{"formula": "Ti3AlN", "sg": "#221", "case": "under biaxial strain of +1.5% in the (001) plane", "xc": "WC", "volume [Å³/atom]": 14}
{"formula": "HgZnS2", "sg": "P3m1", "case": "at 8 GPa", "xc": "SevenNet-l3i5+D3(BJ) (machine-learned potential)", "volume [Å³/atom]": 20}
{"formula": "L21 VFe2Sn", "xc": "DFT (PBE)", "remark": "not the ground state; doubtful", "volume [Å³/atom]": 13, "experiment": "volume = 13.23 Å³/atom (diffraction)"}
{"formula": "MgCdS2", "sg": "#166", "case": "uniaxial strain ∥ [11-20]: -0.8%", "xc": "DFT (PBE)", "volume [Å³/atom]": 19}
{"formula": "HfZr3N4", "sg": "#164", "case": "ordered P-3m1 structure with 25% unlike-atom pairs", "xc": "PET-OMat-S (machine-learned potential)", "volume [Å³/atom]": 12}
{"formula": "NbPI", "sg": "#187", "case": "at a pressure of 1 GPa", "xc": "DFT-LDA", "volume [Å³/atom]": 21}
{"formula": "Pb2ZrHfO6", "sg": "#107", "xc": "DFT (PBE)", "volume [Å³/atom]": 15}
{"formula": "TiNb2Mo3Co7", "sg": "#160", "xc": "r2SCAN meta-GGA", "remark": "doubtful", "volume [Å³/atom]": 13}
{"formula": "MoSSe", "sg": "#164", "case": "uniaxial strain ∥ [0001]: +4.5%", "xc": "PBE+D3(BJ)", "volume [Å³/atom]": 19}
{"formula": "SiGe", "sg": "#51", "xc": "PW91", "volume [Å³/atom]": 22}
{"formula": "CdHgSSe", "sg": "#156", "xc": "DFT (PBE)", "volume [Å³/atom]": 28}
{"formula": "wurtzite cadmium(II) telluride", "sg": "#186", "xc": "DFT (PBEsol)", "volume [Å³/atom]": 34, "experiment": "CdTe (F-43m): volume = 34.01 Å³/atom (diffraction)"}
{"formula": "BaLiTeF", "sg": "#129", "case": "under biaxial strain of -2.4% in the (110) plane", "xc": "DFT (PBEsol)", "volume [Å³/atom]": 23}
{"formula": "CaHoPd2", "sg": "#225", "case": "under biaxial strain of +3% in the (001) plane", "xc": "PET-OMat-S (machine-learned potential)", "remark": "not the ground state", "volume [Å³/atom]": 22}
{"formula": "Ta3Nb5N8", "sg": "#44", "case": "uniaxial strain ∥ [001]: -1.2%", "xc": "PET-OMAD-S (machine-learned potential)", "volume [Å³/atom]": 10}
{"formula": "ReMoS3Se", "sg": "#156", "xc": "PBE+D3(BJ)", "volume [Å³/atom]": 17}